Simulation summary

| crystal | symmetry | system | functional | remark | result | observed |
|---|---|---|---|---|---|---|
| tetragonal Cd3Be2O5 | P42/mnm, #136 | - | r²SCAN | - | magnetic moment 0.0 μB/atom | - |
| SbAs3Te6 | P21/m | (10-2) surface | r²SCAN+rVV10 | - | surface energy σ 0.2 J/m^2 | - |
| hexagonal Co2SbTe | P-6m2, #187 | - | r²SCAN | - | highest magnetic moment on any atom 1.50 μ_B; magnetisation μ_0M 0.43 T; absolute DOS spin polarization at E_F 46 %; energy by which FM order is favored over the best competing order 38 meV per magnetic atom | - |
| orthorhombic SrTi3Au5 | Pmma, #51 | - | r²SCAN | - | highest magnetic moment on any atom 0.91 μ_B; magnetisation μ_0M 0.00 T; absolute DOS spin polarization at E_F 0.00 %; energy by which FM order is favored over the best competing order -7 meV per magnetic atom | - |
| orthorhombic CrZr4O8 | P21212, #18 | - | r²SCAN | - | energy by which FM order is favored over the best competing order -563 meV per magnetic atom | - |
| monoclinic AgSbTe | P2/c, #13 | - | r²SCAN+rVV10 | - | volumetric mass density 6.47 g/cc; cohesive energy 2.83 eV per atom; electronic DOS g(E_F) 0.003 per eV per atom | - |
| trigonal Ca2MnAlSi2 | P-3m1, #164 | - | r²SCAN | - | volumetric mass density 2.72 g/cc; formation energy ΔE_cp relative to the most competing phases 154 meV atom⁻¹; cohesive energy 3.75 eV per atom; electronic DOS g(E_F) 0.36 per eV per atom | - |
| tetragonal Fe2NiGa4 (211) surface | I4/mmm, #139 | - | r²SCAN | - | surface energy σ 1.6 J/m^2 | - |
| LaScC2 | P21/c | - | r²SCAN+rVV10 | - | volume 17 Å³ per atom | - |
| orthorhombic Ni2Pd6Te | Immm, #71 | - | r²SCAN | - | volume 15 Å³ per atom | - |
| tetragonal MgPdInSb3 | P4/nmm, #129 | - | r²SCAN+rVV10 | - | formation enthalpy -0.2 eV per atom | - |
| orthorhombic CoAlBO4 | Pnma, #62 | - | r²SCAN+U | - | shear modulus of elasticity 109 GPa; Young modulus 276 GPa | - |
| AgInS2 | Pna21 | - | HSE06 | - | calculated E_g (direct) 1.61 eV | band gap 1.98 eV (300 K, polarized electroreflectance) |
| hexagonal Sc2Sn | P63/mmc, #194 | - | r²SCAN | - | K_0 75 GPa | - |
| monoclinic Sn3O2 | C2, #5 | - | r²SCAN+rVV10 | - | formation enthalpy -1.1 eV per atom | - |
| CuRuO3 | Im-3 | - | r²SCAN+U | - | shear modulus of elasticity 95 GPa; Young modulus 251 GPa | - |
| monoclinic CoInSn2 | P21/m, #11 | - | r²SCAN | the magnetic order is undecided | highest magnetic moment on any atom 1.14 μ_B; magnetisation μ_0M 0.12 T; absolute DOS spin polarization at E_F 11 %; energy by which FM order is favored over the best competing order 2 meV per magnetic atom | - |
| orthorhombic Nb3N4 | Cmcm, #63 | - | r²SCAN | - | formation enthalpy -1.2 eV per atom | - |
| tetragonal CuGa2VN4 | I-42m, #121 | - | r²SCAN | - | volume 11 Å³ per atom | - |
| Mg4In2O7 | P-1 | - | r²SCAN | - | magnetic moment 0.0 μB/atom | - |
| monoclinic VO2 | P21/c, #14 | - | r²SCAN+U | - | highest magnetic moment on any atom 0.80 μ_B; magnetisation μ_0M 0.35 T; energy by which FM order is favored over the best competing order 14 meV per magnetic atom | - |
| Co2NiZnGa2 | P-3m1 | (10-12) surface | r²SCAN | - | E_vac − E_F 4.7 eV | - |
| LiBaNbTe4 | I-4 | - | r²SCAN+rVV10 | - | formation enthalpy -0.9 eV per atom | - |
| rhombohedral Sr2SBr2 | R-3m, #166 | - | r²SCAN+rVV10 | - | calculated band gap E_g 4.0 eV | - |
| monoclinic Al2RhO5 | P21/c, #14 | - | r²SCAN | - | volumetric mass density 5.35 g/cc; cohesive energy 5.71 eV per atom; electronic DOS g(E_F) 0.069 per eV per atom | - |
| monoclinic LaCr3As3 | P21/m, #11 | - | HSE06+D3 | - | volumetric mass density 6.65 g/cc | - |
| CoSbF6 | P-3 | - | r²SCAN+U+rVV10 | - | formation enthalpy -2.4 eV per atom | - |
| Li5GaS4 | P-42m | - | r²SCANh | - | calculated band gap E_g 3.4 eV | - |
| rhombohedral Ba2Sr2Ag2PbBi2Te6 | R-3m, #166 | - | r²SCAN+rVV10 | - | volume 36 Å³ per atom | - |
| trigonal Na3Os5Pb2 | P-3m1, #164 | - | r²SCAN | - | volume 22 Å³ per atom | - |
| monoclinic Nb3P4 | C2/m, #12 | - | r²SCAN+rVV10 | - | formation enthalpy -0.7 eV per atom | - |
| tetragonal Cs2KZrSF5 | I4mm, #107 | - | r²SCAN | - | volumetric mass density 3.73 g/cc; formation energy ΔE_cp relative to the most competing phases -4 meV atom⁻¹; cohesive energy 4.69 eV per atom | - |